Calculated properties

PBEsol run on PtAg2Cu3 (space group R3m) finished: electronic density of states near the Fermi level (within about 0.2 eV) = 0.334 states/eV per atom, G_H = 57.06 GPa, Hill-averaged Young's modulus = 153.4 GPa, elastic stiffness c11 = 266.5 GPa, elastic stiffness c12 = 131.3 GPa, elastic stiffness c13 = 104.1 GPa
rVV10 run on WTe3 (space group P21/m) finished: electronic density of states near the Fermi level (within about 0.4 eV) = 0.475 states/eV per atom
HISS run on CrCoPt2 (space group P4/mmm) (remark: doubtful) finished: average volume per atom = 14.5 A^3/atom; vs experiment: volume = 13.66 Å³/atom (diffraction)
r2SCAN run on Cs2ZnSnTe4 (space group I-42m), Ga dopant on a Sn site, 1 in 4 finished: substitution energy E_sub = 0.46 eV
HSE12s+SOC run on Hf2Zr2N3(110) surface (space group C2/m), 9.2 Å film finished: electronic density of states near the Fermi level (within about 0.2 eV) = 0.464 states/eV per atom
HSE06 run on ZrPd2Si2 (space group Cmc21), neutral antisite Pd on the Si sublattice (5-fold site), 30-atom cell, from the pure elements (remark: doubtful: it includes the strain energy of another functional's geometry) finished: defect formation enthalpy ΔH_f = 1.58 eV
N12 run on LaMn2SiN (space group Cmcm), (100) surface, 7.6 Å film (remark: not the ground state) finished: workfunction = 3.31 eV
r2SCAN-L run on NbSn2Se6 (space group C2/m) finished: electronic density of states near the Fermi level (within about 0.4 eV) = 0.311 states/eV per atom
r2SCAN+SOC run on CsMgTlCl6(11-20) surface (space group P312), 9.9 Å film (remark: doubtful: it includes the strain energy of another functional's geometry) finished: surface formation energy = 0.19 J/m²
SCAN+rVV10 run on La2Au3Ga5 (space group P-4m2), neutral La-on-Ga antisite (site 1 of 4), 30-atom cell, from the pure elements (remark: doubtful: it includes the strain energy of another functional's geometry) finished: defect formation enthalpy ΔH_f = -0.47 eV
SevenNet-0 (machine-learned potential) run on La4Ni6Pt2SiGe7 (space group I-42m) finished: E_form = -0.80 eV/atom
LDA run on TeAsCl (space group P3m1), nanosheet, 1 layer finished: directionally averaged hole effective mass (harmonic mean) = 0.885 m0
PBEsol run on HoH3O3 (space group P63/m) finished: net magnetization = 0.57 μB per atom; vs experiment: saturation moment per atom = 1.086 μB (single crystal, along c, saturation magnetization in fields up to 14 kG)
BEEF-vdW run on CaPtPdGa2 (space group I-4m2), Ge dopant on a Ga site, 1 in 10 finished: electronic density of states near the Fermi level (within about 0.4 eV) = 0.476 states/eV per atom
r2SCAN run on In3P2As(010) surface (space group Cc), 18.9 Å film finished: computed E_g = 1.09 eV
r2SCAN+SOC run on SnAs, sheet finished: ionisation energy = 5.50 eV
LDA run on black elemental phosphorus finished: compression modulus = 39 GPa; vs experiment: bulk modulus = 30.4 GPa (black, 298 K, isothermal)
HSE06+D3(BJ) run on ZnC2O4 (space group P21/c) finished: computed maximum gap around the Fermi energy = 5.158 eV, computed E_LUMO − E_HOMO = 5.158 eV
optB88-vdW run on ZrNbGa(100) surface (space group P4/nmm), 7.6 Å film (remark: doubtful: it includes the strain energy of another functional's geometry) finished: surface formation energy = 2.15 J/m²
HSE06 run on TiCrN(100) surface (space group P4/nmm), 4.4 Å film (remark: doubtful) finished: computed E_g = 0.00 eV
PBEsol run on CoFe(110) surface (space group Pm-3m), 5.9 Å film finished: electronic density of states near the Fermi level (within about 0.2 eV) = 0.735 states/eV per atom, spin polarization ratio near the Fermi energy = -61.77 %, maximum spin magnetic moment on a single atom = 2.834 Bohr magnetons
r2SCAN-L run on ordered V3Te0.5Se0.5 (space group Pm-3) finished: E_form = -0.14 eV/atom
SevenNet-l3i5 (machine-learned potential) run on Cr2FePt9 (space group P4/mmm), neutral vacant Fe site, 48-atom cell, from the pure elements finished: defect formation enthalpy ΔH_f = 0.51 eV
PBEsol run on Mg6Hg4SeSTe8 (space group Pm) finished: E_form = -0.59 eV/atom
MS-PBEl run on Hf2TaAlC3 (space group R3m), neutral antisite C on the Al sublattice, 28-atom cell, from the pure elements (remark: doubtful: it includes the strain energy of another functional's geometry) finished: defect formation enthalpy ΔH_f = 3.55 eV
SCAN run on Mo2Sb3 (space group C2/m) (remark: doubtful: it includes the strain energy of another functional's geometry) finished: E_form = 0.01 eV/atom
r2SCAN+rVV10 run on Ti5Mn4Co (space group P4/mmm), neutral vacant Ti site (site 2 of 3), 40-atom cell (remark: doubtful) finished: electronic density of states near the Fermi level (within about 0.4 eV) = 0.848 states/eV per atom, spin polarization ratio near the Fermi energy = -43.21 %, net spin magnetic moment per cell = 19.27 Bohr magnetons, maximum spin magnetic moment on a single atom = 2.821 Bohr magnetons
r2SCAN+SOC run on YScInAl (space group F-43m) finished: average volume per atom = 22.9 A^3/atom
HSE06 run on orthorhombic perovskite calcium hafnium sulfide finished: E_form = -1.95 eV/atom
MS0 run on Ru2AuAl3(110) surface (space group P4/mmm), 8.7 Å film finished: workfunction = 4.82 eV
HSE06 run on CsGdCdSe3 (space group Cmcm) finished: computed maximum gap around the Fermi energy = 2.969 eV, computed E_LUMO − E_HOMO = 2.969 eV, maximum spin magnetic moment on a single atom = 7.036 Bohr magnetons; vs experiment: band gap = 2.6 eV (single crystal, (010) face)
LDA run on Hf2TiO6 (space group P42/mnm) finished: computed E_g = 2.59 eV